1. thortveitite-type In2Ge2O7, under uniaxial strain of -1.2% in the [001] direction: MACE-MPA-0+D3(BJ) (machine-learned potential) volume per atom 13.2 Å^3/atom; vs measured: unstrained In2Ge2O7 (C2/m): volume = 12.73 Å³/atom (300 K, diffraction)
2. TaIrCo2 [P4/mmm, No. 123]: GGA-PBEsol (remark: without LO-TO splitting) highest Γ-point phonon frequency 246 cm⁻¹
3. L12 Fe3Ga [Pm-3m, No. 221]: DFT-LDA magnetization M 1.61 μB/atom
4. zinc-blende GeC, (110)-plane biaxial strain: -2.25%: PET-OMAD-S (machine-learned potential) volume per atom 11.5 Å^3/atom
5. MnCo [R-3m, No. 166], under uniaxial strain of +2% in the [11-20] direction: GGA-PBE lattice constant c 12.09 Å, volumetric mass density 8.878 g/cc, ⟨d_NN⟩ 2.455 Å, shortest Co–neighbor distance in the first coordination shell 2.455 Å, distance from Co to its farthest first-shell neighbor 2.501 Å, mean ε_trans -0.363 %
6. Hf2ZrTiO8 [P-42m, No. 111], (001)-plane biaxial strain: -2.4%: GGA-PBEsol (remark: doubtful) hole effective mass m_h* harmonically averaged over directions 2.515 m_e
7. NbPt3S6Se2 [P2/m], at 6 GPa: PBE+D3(BJ) (remark: doubtful) DOS within ~0.4 eV of E_F 0.370 states/eV per atom
8. TiSSe, 2D slab: PET-OMat-S (machine-learned potential) enthalpy of formation -1.21 eV/atom
9. GeSb2S4, 2D slab, +2.4% in-plane uniaxial strain perpendicular to the shortest lattice vector, other dimensions fixed: DFT-LDA (remark: doubtful) work function 5.43 eV
10. CoCu2 [I4/mmm, No. 139]: GGA-PBE volume per atom 11.6 Å^3/atom
11. Ni3Zn3In2 [Pmm2, No. 25]: MACE-MPA-0 (machine-learned potential) (remark: without LO-TO splitting) highest Γ-point phonon frequency 201 cm⁻¹
12. Sr2MoO4 [I4/mmm], on the lattice of Sr2VO4: r2SCAN meta-GGA DOS within ~0.2 eV of E_F 0.285 states/eV per atom
13. Cr2S3 [R-3, No. 148]: AM05 calculated energy gap 0.18 eV; vs measured: band gap = 0.98 eV (powder, UV-Vis absorption)
14. Hf2TiCrN4 [P2/m, No. 10]: GGA-PBE a-axis lattice constant 5.255 Å, b-axis lattice constant 3.140 Å, lattice constant c 5.398 Å, volumetric mass density 10.19 g/cc, ⟨d_NN⟩ 2.171 Å, β angle of the conventional unit cell 110.2 °
15. WMoP2Cl2 [P-6m2, No. 187], pressurized to 1.5 GPa: r2SCAN meta-GGA DOS within ~0.2 eV of E_F 0.641 states/eV per atom
16. hexagonal GaP, under uniaxial strain of +2.4% in the [11-20] direction: r²SCAN+D4 volume per atom 20.3 Å^3/atom; vs measured: unstrained GaP (F-43m): volume = 20.24 Å³/atom (diffraction)
17. WSnS3Se [P3m1, No. 156]: PBE+D3(BJ) (remark: without LO-TO splitting) highest Γ-point phonon frequency 388 cm⁻¹
18. Cu2ZnGeTe4 [I-42m, No. 121]: r2SCAN meta-GGA a-axis lattice constant 6.025 Å, lattice constant c 11.99 Å, volumetric mass density 5.919 g/cc, ⟨d_NN⟩ 2.580 Å, shortest Te–neighbor distance in the first coordination shell 2.554 Å, distance from Te to its farthest first-shell neighbor 2.667 Å; vs measured: a = 5.999 Å (reported as stannite, Cu/Zn disorder likely, X-ray diffraction), density = 6.067 g/cm³ (stannite, 300 K, X-ray)
19. Na3As-type Rb3As [P63/mmc], -1% biaxial strain in the (0001) plane: PBE+D4 (remark: doubtful) DOS within ~0.2 eV of E_F 0.087 states/eV per atom
20. Sn2SeTe3 [Imm2, No. 44], lattice parameters set to Mo2SeTe3 values: rev-vdW-DF2 ⟨d_NN⟩ 2.863 Å, mean distance between the tin site and the 6 closest atoms 3.026 Å
21. Bi2YScO6 [P3m1, No. 156]: GGA-PBE volume per atom 14.2 Å^3/atom
22. SiSCl2 [C2/m, No. 12], lattice parameters set to SiSBr2 values: rVV10 ⟨d_NN⟩ 2.152 Å, Cl-site bond distance averaged over the first neighbor shell 2.282 Å
23. CsCl-type VRu: GGA-PBE DOS within ~0.2 eV of E_F 1.635 states/eV per atom, mean Fermi speed 2.943 10⁵ m/s
24. GeSe2, 2D slab, lattice parameters set to TiSe2 values: GGA-PBEsol (remark: doubtful) DOS within ~0.2 eV of E_F 0.348 states/eV per atom
25. In4TeS3, 2D slab: GGA-PBE calculated energy gap 1.77 eV
26. hexagonal Na3Sb: HSE06 hybrid DFT calculated direct band gap 1.062 eV; vs measured: band gap = 1.1 eV (α)
27. InGa3Sb4 [Amm2]: GGA-PBEsol (remark: doubtful) volumetric mass density 5.593 g/cc
28. LiNi [Pm-3m, No. 221]: LAK enthalpy of formation 0.25 eV/atom
29. TaTiSe2Te2 [P3m1]: GGA-PBE DOS within ~0.2 eV of E_F 0.678 states/eV per atom
30. HfZr5N6 [P-6m2, No. 187], (10-10)-plane biaxial strain: +2.4%: PET-MAD-S 1.6 (machine-learned potential) energy relative to the unstrained structure 23.00 meV per atom, mean in-plane stress (negative in compression) 12.32 GPa
31. NiAs-type BaO, (0001)-plane biaxial strain: -1%: r2SCAN meta-GGA energy relative to the unstrained structure 2.142 meV per atom, mean in-plane stress (negative in compression) -1.694 GPa
32. NbP [Fm-3m, No. 225]: GGA-PBEsol volume per atom 15.8 Å^3/atom